Calculated properties

In the lab, ThOSe (P4/nmm) shows a volume of 19.10 Å³/atom (diffraction). When tetragonal thorium oxide selenide (ThOSe) (No. 129) is calculated with rVV10, the volume is 19.9 A^3/atom.
Experiment gives BaF2 (Fm-3m) a static permittivity of 7.33 (cubic, at 2 MHz). When cubic barium difluoride (No. 225) is calculated with HSE06, the static k value is 8.3.
When CrPt3 (Pm-3m) is measured, the volume is 14.52 Å³/atom (diffraction). When L12 CrPt3 (Pm-3m) is calculated with PBE+D3, the volume is 14.5 A^3/atom.
In experiments on KBr (Fm-3m), the shear modulus is 7.9 GPa, the Young's modulus is 26.9 GPa (cubic, single crystal), the Poisson's ratio is 0.276 (298 K, adiabatic, Hill average of single-crystal elastic constants, ultrasonic), the C11 is 40.9 GPa (3 K, ultrasonic pulse-echo overlap) and the C12 is 5.8 GPa (adiabatic). When rock salt potassium bromide is calculated with HSE06+D3, the G (polycrystalline average) is 9.21 GPa, the isotropic modulus of elasticity E is 23.6 GPa, the polycrystalline Poisson's ratio ν is 0.282, the c11 is 46.6 GPa, the c12 is 3.8 GPa and the c13 is 3.8 GPa.
In experiments on GeI2 (P-3m1), the formation enthalpy is -88.002 kJ/mol, or -0.30403 eV/atom (298 K). We ran PBE on 1T-germanium(II) iodide and found that its heat of formation is -0.34 eV/atom.
In the lab, YAl3(BO3)4 (R32) shows a volume of 9.02 Å³/atom (diffraction). We ran rev-vdW-DF2 on YAB (yttrium aluminium borate) (No. 155) and found that its volume is 9.1 A^3/atom.
Experiment gives Si (Fd-3m) a static permittivity of 12 (298 K). We ran r2SCAN on c-elemental silicon and found that its static k value is 11.7.
When orthorhombic lithium perchlorate (LiClO₄) (No. 62) is calculated with LAK, the theoretical band gap Eg is 7.05 eV.
In the lab, K (Im-3m) shows a bulk modulus of 3.1 GPa (bcc, 298 K). When bcc elemental potassium is calculated with r2SCAN+rVV10, the K0 is 4 GPa.
In experiments on Au (Fm-3m), the Debye temperature is 165 K (fcc). We ran r2SCANh on fcc gold and found that its ΘD is 132 K.
In experiments on B4C (R-3m), the formation enthalpy is -71.1 kJ/mol, or -0.147 eV/atom (298.15 K). We ran vdW-DF2 on rhombohedral tetraboron carbide and found that its heat of formation is -0.06 eV/atom.
Experimentally, Ni3P (I-4) has a = 8.92, c = 4.39 Å (Cr3P type). When tetragonal trinickel phosphide is calculated with BLYP, the lattice constant a is 9.135 Å and the unit-cell edge length c is 4.454 Å.